| Formula | Symmetry | lab value | Theory | Result |
|---|---|---|---|---|
| Ba3Al2Sn2 | Immm | - | r2SCAN+rVV10 | theoretical density 4.70 g cm⁻³; energy relative to the most stable decomposition products -5 meV per atom; crystal binding energy relative to isolated atoms 3.67 eV per atom; density of states at the Fermi level 0.35 per eV per atom |
| NbSe2Cl2 | P-1 | volume = 23.68 Å³/atom (diffraction) | r2SCAN+rVV10 | volume 23.8 Å³/atom |
| CdBeTe2 | I-42d | - | HSE06 | calculated band-gap energy 2.69 eV |
| As2TeSe2 | C2/m | - | perturbation theory (r2SCAN) | high-frequency dielectric constant ε_∞ used in the AMSET calculation 17.5 |